We ran DFT (LDA) on Vac_N⁰ (next to 3 Ga and 1 Sc) in trigonal Al₂GaN₄Sc (P3m1, No. 156) (32 atoms per supercell) and found that its calculated widest band gap in the vicinity of the Fermi level is 0.942 eV and its calculated ε(lowest unoccupied) − ε(highest occupied) is 0.000 eV.
When ZnTiO2Cl2 (Pmm2) is calculated with MACE-MPA-0+D3(BJ) (machine-learned potential), the atomic volume is 17.3 Å^3/atom.
We ran DFT-r2SCAN on orthorhombic AuCsO (Cmcm, No. 63) and found that its formation energy per atom is -0.94 eV/atom.
When the (100) surface plane of tetragonal ordered PbS₀.₅Se₀.₅ (P4/nmm, No. 129) (4.3 Å thin film) is calculated with HSE06@PBE, the calculated minimum direct energy gap is 2.378 eV. In the lab, bulk PbS0.5Se0.5 (alloy, Fm-3m) shows a band gap of 0.33 eV (300 K).
When Oᵢ⁰ in rhombohedral ordered Hg₀.₅Zn₀.₅S (R3m, No. 160) (28 atoms per supercell, pure elements as reference) is calculated with DFT-r2SCAN, the E_form is -0.29 eV.
We ran PET-OMAD-S+D3(BJ) (machine-learned potential) on rhombohedral AsBiSeTe₂ (R3m, No. 160) and found that its atomic volume is 26.7 Å^3/atom.
We ran DFT-r2SCAN on As substituting for In (site 2 of 2) in AuSn2In2 (C222) (25% As) and found that its DOS near E_F (about ±0.4 eV) is 0.388 states/eV per atom.
When Vac_In⁰ (11-fold site) in hexagonal Au₄In₆Rb (P6̄m2, No. 187) (33 atoms per supercell) is calculated with DFT-PBEsol (remark: doubtful), the DOS near E_F (about ±0.4 eV) is 0.345 states/eV per atom.
When Seᵢ⁰ in monoclinic CdSe₅TeZn₅ (Cm, No. 8) (36 atoms per supercell) is calculated with DFT-HSE06, the calculated widest band gap in the vicinity of the Fermi level is 1.940 eV and the calculated ε(lowest unoccupied) − ε(highest occupied) is 1.940 eV.
When a 2D form of hexagonal BP (boron monophosphide) (P6₃/mmc, No. 194) (N = 3 layers) is calculated with DFT-HSE06, the ionisation energy is 5.47 eV.
We ran optB86b-vdW on a slab cut parallel to the (110) plane of FeNi (thickness ≈ 9 Å, indexed as {100} in the underlying cubic cell, Mn substituted for the outermost Fe) and found that its vacuum work function is 4.56 eV.
When the (112̄0) surface plane of hexagonal ordered NiAs₀.₅Sb₀.₅ (P6̄m2, No. 187) (7.5 Å thin film) is calculated with DFT-r2SCAN, the DOS near E_F (about ±0.2 eV) is 0.565 states/eV per atom.
When orthorhombic GeO₈SiSn₂ (Cmmm, No. 65) is calculated with MACE-MPA-0 (machine-learned potential), the ΔE_mix vs. Cmmm SnGeO₄ and Cmmm SnSiO₄ is -1.243 meV atom⁻¹.
We ran DFT-PBE on tetragonal C₂Hf₃N₂Ti (P4mm, No. 99) and found that its bulk modulus is 247 GPa.
When a sheet of WMoO4 is calculated with revPBE, the formation energy per atom is -1.81 eV/atom.
When the (110) surface of chalcopyrite AgGaS2 (I-42d) (7.9 Å film) is calculated with DFT-PBE, the electron affinity (EA) is 4.11 eV.